DFT results

When EuNiGe$_3$ (europium nickel germanide) (I4mm) is calculated with DFT-PBEsol, the net magnetic moment is 1.34 μB/atom. Experimentally, it has a saturation moment per atom of 1.4 μB (BaNiSn3-type tetragonal, single crystal, in a saturating field, 1.8 K, single-crystal magnetisation).